RPBE gives Ga5Al2N7 in R-3m an electron effective mass of 0.30 mₑ.
r2SCAN gives V4GaS8 in F-43m a lattice parameter a of 9.704 Å, a density of 3.852 g cm⁻³ and a ⟨d$_{NN}$⟩ of 2.291 Å. Experimentally, it has a = 9.661 Å (300 K, X-ray powder diffraction).
GFN1-xTB (tight binding) gives rhombohedral Co3 Ni1 Si4 in R3, rhombohedral a volume per atom of 12 Å3/atom.
LDA (VWN) gives trigonal In2 S1 Se1 in P-3m1, trigonal an electron effective mass of 0.07 mₑ.
PET-OMAD-S+D3(BJ) (machine-learned potential) predicts that hexagonal zinc selenide has a volume per atom of 22 Å3/atom. Experimentally, it has a volume of 22.39 Å³/atom (diffraction).
PBE gives monoclinic Au2 Cu1 Sn3 in C2/m, monoclinic (+1.5% biaxial strain in the (001) plane, other dimensions held) a ⟨d$_{NN}$⟩ of 2.763 Å, a distance from gold to the closest atom in its first coordination shell of 2.672 Å and a largest Au–ligand distance in the first coordination shell of 2.984 Å.
PBEsol predicts that orthorhombic Fe2 O4 Pb1 in Ama2, orthorhombic (remark: not the ground state) has a computed bandgap energy of 0.0 eV.
LDA predicts that trigonal Ga3 In1 S4 in P3m1, trigonal (+3% uniaxial strain along [1-100]) has a volume per atom of 22 Å3/atom.
HSE06@PBE predicts that a nanosheet of Mo1 Te4 W1 (+1.2% biaxial strain in its plane) has a computed bandgap energy of 1.4 eV.
WC predicts that wurtzite cadmium selenide has a computed E$_{g}$^dir of 0.498 eV. When CdSe (P63mc) is measured, the band gap is 1.74 eV (hexagonal).
PBEsol gives tetragonal Ba1 O9 Ru3 Sr2 in P4/mmm, tetragonal (+0.5% biaxial strain in the (100) plane) a spin polarisation near the Fermi level of 0.24 % and a direction-averaged in-plane stress σ$_{ip}$ (positive for tension) of 1.881 GPa.
PBEsol predicts that K4HF3 in P4/mmm has an E$_{f}$ of -2.1 eV atom⁻¹.
PBEsol gives YbSnWO6 in P4mm (remark: 4f levels left out) a computed E$_{g}$^dir of 0.852 eV.
PBEsol gives orthorhombic C7 Nb1 Ta6 in Immm, orthorhombic (+2% biaxial strain in the (010) plane) a volume per atom of 11 Å3/atom.
PBE+D3(BJ) predicts that hexagonal Re1 S8 W3 in P-6m2, hexagonal has an electronic DOS in a window of about ±0.4 eV centered on the Fermi energy of 0.248 states/eV per atom.
HSE06 predicts that trigonal Mg3 Se1 Te2 in P3m1, trigonal has a computed bandgap energy of 2.6 eV.
PBE+D3(BJ) gives trigonal Se4 Sn1 V1 in P-3m1, trigonal a magnetization M of 0.2 μB/atom.
PBE gives monoclinic AlNbO4 in C2/m (+1.5% biaxial strain in the (100) plane) (remark: doubtful) an electron effective mass of 1.36 mₑ.
PBE predicts that orthorhombic Cd1 Hg1 S2 in Pmn2$_{1}$, orthorhombic (remark: without LO-TO splitting) has a highest optical phonon frequency at Γ of 269 cm⁻¹.
LDA gives tetragonal Al1 Se2 Tl1 in I4/mcm, tetragonal a second-order elastic constant C$_{33}$ of 105.7 GPa, a second-order elastic constant C$_{44}$ of 18.26 GPa, a Poisson's ratio (Hill) of 0.288, a longitudinal wave velocity of the polycrystalline aggregate of 3.119 km s⁻¹, a transverse elastic wave velocity in the polycrystal of 1.703 km s⁻¹ and a θ$_{D}$ from the mean sound velocity of 195.6 K.
PBEsol gives hexagonal close-packed ruthenium (+1.12% shear strain between [0001] and [1-100]) (remark: without LO-TO splitting) a highest optical phonon frequency at Γ of 264 cm⁻¹.
PBE gives hexagonal WP$_{2}$ (tungsten diphosphide) in P6$_{3}$/mmc, hexagonal a density of 8.105 g cm⁻³, a ⟨d$_{NN}$⟩ of 2.264 Å, a lattice parameter a of 3.385 Å, a cell length c of 10.15 Å and an average first-shell bond length around the P site of 2.180 Å. Experiment gives WP2 (phase not stated) a density of 9.308 g/cm³ (X-ray).
PBE predicts that Pb3S2Se in C2/m has a volume per atom of 28 Å3/atom.
PBEsol predicts that tetragonal Nb1 Ta1 W2 in P4mm, tetragonal has a density of 16.13 g cm⁻³, a ⟨d$_{NN}$⟩ of 2.759 Å, a lattice parameter a of 3.194 Å, a cell length c of 6.473 Å and a mean distance d$_{avg}$ of the 8 nearest atoms from the Ta site of 2.800 Å.
WC predicts that a nanosheet of Hf1 Nb1 Se4 has a work function Φ of 5.1 eV.
PBE predicts that monoclinic S4 W1 Zr1 in Pc, monoclinic has an E$_{f}$ of -0.8 eV atom⁻¹.
r2SCAN+D3(BJ) predicts that trigonal Nb1 Pt1 S2 Se2 in P3m1, trigonal (remark: without LO-TO splitting) has a highest optical phonon frequency at Γ of 360 cm⁻¹.
PBE predicts that a nanosheet of MoSe$_{2}$ (molybdenum diselenide) has a valence band maximum below the vacuum level of 5.3 eV.
PET-OMat-S (machine-learned potential) predicts that trigonal Au2 Cu1 In3 Sn6 in P3m1, trigonal (+1.6% biaxial strain in the (0001) plane) has a volume per atom of 26 Å3/atom.
LDA gives tetragonal Hf1 Nb1 O4 in P-4m2, tetragonal a volume per atom of 10 Å3/atom.
PBEsol gives hexagonal Ga3 In1 N4 in P6$_{3}$mc, hexagonal (+3.38% shear strain between [1-100] and [0001]) a lowest optical-branch frequency at the BZ center (negative for an imaginary mode) of 100.9 cm⁻¹.
PET-OMat-S (machine-learned potential) predicts that HfVSi in F-43m (remark: without LO-TO splitting) has a highest optical phonon frequency at Γ of 253 cm⁻¹.